We ran r2SCAN+rVV10 on orthorhombic strontium zinc germanide Sr3Zn4Ge4 (No. 71) and found that its volume is 22 Å³ per atom. We ran r2SCAN+rVV10 on monoclinic AgS2O6F2 (No. 14) and found that its volume is 14 Å³ per atom. When Y2Pt7Al12 (P-6) is calculated with r2SCAN meta-GGA, the volume is 17 Å³ per atom. We ran r2SCAN meta-GGA on Ni7Ge (Cmmm) and found that its volume is 11 Å³ per atom. When RbFeF3 (Cmmm) is calculated with r2SCAN+U, the volume is 15 Å³ per atom. We ran r2SCAN meta-GGA on orthorhombic dysprosium iron oxide DyFeO3 (No. 62) and found that its volume is 11 Å³ per atom. In experiments on it, the volume is 11.31 Å³/atom (293 K, diffraction). We ran r2SCAN meta-GGA on triclinic IrZn16Sn15As24N8 (No. 1) and found that its volume is 21 Å³ per atom. We ran r2SCAN meta-GGA on Fe2VSe3 (Cmcm) and found that its volume is 18 Å³ per atom. We ran r2SCAN meta-GGA on inverse spinel Mg2TiO4 (No. 74) and found that its volume is 11 Å³ per atom. When orthorhombic YMg4Pd intermetallic (No. 51) is calculated with r2SCAN meta-GGA, the volume is 22 Å³ per atom. We ran r2SCAN meta-GGA on orthorhombic Ru5PtGa6 intermetallic (No. 71) and found that its volume is 14 Å³ per atom. We ran r2SCAN meta-GGA on orthorhombic Mg6Ir intermetallic (No. 63) and found that its volume is 20 Å³ per atom.